DFT results

compound & method & EFG Vzz (Na) [×10²¹ V/m²] & asymmetry parameter η of the Na EFG tensor & Na quadrupolar coupling constant CQ (absolute value) [MHz] & highest-frequency Na NQR line [MHz] & EFG Vzz (Nb) [×10²¹ V/m²] & asymmetry parameter η of the Nb EFG tensor & observed \\
\hline
N-phase sodium niobate & r²SCAN & 0.64 & 0.00 & 1.62 & 0.811 & 3.04 & 0.00 & NaNbO3 (Pmc21): quadrupole coupling = 2.1 MHz (for Na, for ²³Na, the larger of two sites, by nuclear magnetic resonance, on a sample made by solid-state synthesis), field gradient asymmetry = 0.7 (for Nb, give or take 0.1, by nuclear magnetic resonance) \\